PBEsol gives orthorhombic Ag₅Si (Amm2) (uniaxially strained by +2% along [100]) a volume of 16 Å³ per atom.
MACE-MPA-0 (machine-learned potential) predicts that rhombohedral SnAl₂C (R3̄m) has a volume of 16 Å³ per atom.
WC gives hexagonal LuAu₂ (P6/mmm) (uniaxially strained by +2.4% along [0001]) a volume of 21 Å³ per atom.
HSE12s predicts that orthorhombic Ta₃Pd (Cmmm) (at a pressure of 8 GPa) has a volume of 16 Å³ per atom.
HSE06 predicts that rhombohedral MgHg₄S₃Se₂ (R3m) has a volume of 27 Å³ per atom.
PBEsol predicts that monoclinic Cd₂LaAuTe₄ (P2/m) has a volume of 28 Å³ per atom.
AM05 predicts that hexagonal Hf₂RuAl₃ (P6₃/mmc) has a volume of 16 Å³ per atom.
PBEsol gives hexagonal Sc₂Co₃In (P6₃/mmc) a volume of 15 Å³ per atom.
EAM (force field) predicts that Fe2CoNi (P4/mmm) (-1.5% biaxial strain in the (110) plane) (remark: doubtful: it relaxed to a cell whose proportions differ from the given one's by over 8%) has a volume of 11 Å³ per atom.
HSE03 predicts that monoclinic TaWV₂C₄ (C2/m) has a volume of 10 Å³ per atom.
SevenNet-l3i5 (machine-learned potential) predicts that corundum-type Mg₄Ta₂O₉ (P3̄c1) (ordered P3̄c1 structure with 67% unlike-atom pairs) has a volume of 11 Å³ per atom. Experiment gives Mg4Ta2O9 (P-3c1) a volume of 10.82 Å³/atom (diffraction).
r2SCAN+rVV10 predicts that monoclinic MnGeO₄ (C2/m) has a volume of 11 Å³ per atom.
MACE-MPA-0+D3(BJ) (machine-learned potential) gives monoclinic SrYAuS₃ (P2₁/m) a volume of 23 Å³ per atom.
PET-OMat-S (machine-learned potential) predicts that rhombohedral InGa₂BSb₄ (R3m) has a volume of 29 Å³ per atom.
r2SCAN gives tetragonal BaCuPO₄ (I4̄) a volume of 16 Å³ per atom.
r2SCAN predicts that trigonal Ba₂CaTe₃ (P3̄m1) has a volume of 40 Å³ per atom.